triclinic Ga₂HgSeTe₃ in P1 was studied in r2SCAN, where its volume equals 31.1 Å³ per atom.

Within LC-ωPBE+SOC, rhombohedral ordered SnS₀.₂₅Se₀.₇₅ in R3̄m (-3.6% axial strain in the [11̄00] direction) (remark: doubtful: the cells may be in different spin or electronic states, so their differences needn't come from the stated change) is found to have a volume of 26.0 Å³ per atom.

Within PBEsol, monoclinic RuAsTe in P2₁/c is found to have a volume of 19.4 Å³ per atom.

Within PBEsol, AlB2-type titanium diboride is found to have a volume of 8.4 Å³ per atom. Experimentally, it has a volume of 8.55 Å³/atom (diffraction).

orthorhombic ordered Ta₀.₅Nb₀.₅N in Amm2 was studied in r2SCAN, where its volume equals 10.6 Å³ per atom.

Within PBEsol, orthorhombic AgAuY₂ in Amm2 is found to have a volume of 23.4 Å³ per atom.

Within r2SCAN, B1 barium telluride (+0.75% biaxial strain parallel to (001)) is found to have a volume of 44.6 Å³ per atom. In experiments on unstrained BaTe (Fm-3m), the volume is 42.62 Å³/atom (diffraction).

Within GFN1-xTB (tight binding), tetragonal Ti₃WC₄ in I4/mmm is found to have a volume of 9.4 Å³ per atom.

tetragonal Cu₂ScLuO₂Te₂ in P4mm was studied in r2SCAN, where its volume equals 17.4 Å³ per atom.

tetragonal BiCdSrF in P4/nmm (-2% axial strain in the [110] direction) was studied in HSE06, where its volume equals 24.8 Å³ per atom.

Within PBEsol, tetragonal ordered SrSe₀.₅Te₀.₅ in P4/mmm is found to have a volume of 33.2 Å³ per atom.

rhombohedral Mo₄Ti₃ in R3̄m was studied in r2SCAN, where its volume equals 15.8 Å³ per atom.

trigonal InLiRbCsH₆ in P3m1 (-0.8% biaxial strain parallel to (0001)) was studied in r2SCAN, where its volume equals 16.9 Å³ per atom.

Within rev-vdW-DF2, cubic germanium diphosphide (GeP₂) in Pa3̄ is found to have a volume of 18.5 Å³ per atom.

MgZn2Sb2 in P-3m1 was studied in HSE06, where its volume equals 23.6 Å³ per atom.

orthorhombic Al₃PtRu₂ in Cmmm (P = 1.5 GPa) was studied in PET-OMAD-S (machine-learned potential), where its volume equals 13.3 Å³ per atom.

monoclinic ordered Ba₀.₅Sr₁.₅MgP₂ in Cm was studied in PET-OMAD-S (machine-learned potential), where its volume equals 27.1 Å³ per atom.

Within HISS, Ag2CdSiSeTe3 in Cm (-2.4% biaxial strain in the (100) plane) is found to have a volume of 29.0 Å³ per atom.

cubic Al₄NbZr in F4̄3m (-0.5% biaxial strain parallel to (001)) was studied in r2SCAN, where its volume equals 16.5 Å³ per atom.

hexagonal strontium oxide (SrO) in P6₃/mmc (wurtzite-type initial configuration) was studied in MACE-MPA-0 (machine-learned potential), where its volume equals 21.1 Å³ per atom. As measured, SrO (Fm-3m) has a volume of 17.01 Å³/atom (diffraction).

orthorhombic Al₃NiCu₂Ti₂Hf in Amm2 was studied in PBEsol, where its volume equals 14.7 Å³ per atom.

orthorhombic FeBr₄ in Cmmm was studied in r2SCAN+rVV10 (remark: doubtful: it relaxed to a cell whose proportions differ from the given one's by over 8%), where its volume equals 26.8 Å³ per atom.

Within r2SCAN+D3(BJ), tetragonal carbon dioxide (CO₂) in P4₂/mnm (remark: doubtful: two programs disagree under rVV10) is found to have a volume of 14.0 Å³ per atom. In the lab, CO2 (Pa-3) shows a volume of 14.82 Å³/atom (150 K, diffraction).

Within r2SCAN, tetragonal Al₃CoPt₂ in P4/mmm is found to have a volume of 13.3 Å³ per atom.

Within HSE06, IrRu3 in P63/mmc is found to have a volume of 13.4 Å³ per atom.

Within LDA, trigonal Al₃As₂P in P3m1 is found to have a volume of 21.6 Å³ per atom.

Within PBEsol, tetragonal AgCs₂Cl₇ in I4/mmm is found to have a volume of 29.7 Å³ per atom.

Within B1WC, orthorhombic ordered In₀.₂₅Al₀.₂₅Ga₀.₅P in Pmm2 is found to have a volume of 21.2 Å³ per atom.

Within PBEsol, Sn in Fmmm is found to have a volume of 26.3 Å³ per atom. In the lab, Sn (I41/amd) shows a volume of 27.05 Å³/atom (diffraction).

tetragonal AuNbTa₂ in P4/mmm was studied in r2SCAN, where its volume equals 17.7 Å³ per atom.

orthorhombic IrPdGe₂ in Pmc2₁ was studied in r2SCAN, where its volume equals 15.9 Å³ per atom.

rhombohedral AlZn₂Y₄Li in R3̄m was studied in HISS, where its volume equals 23.8 Å³ per atom.